| Crystal | Space group | Case | Functional | Mean atomic volume [Å^3/atom] | experimental value |
|---|---|---|---|---|---|
| A-type Lu2O3 | P-3m1 | +0.75% biaxial strain in the (0001) plane | PET-OMat-S (machine-learned potential) | 12.7 | unstrained Lu2O3 (I213): volume = 13.94 Å³/atom (diffraction) |
| ZrSSe | P3m1 | - | LDA | 22.3 | - |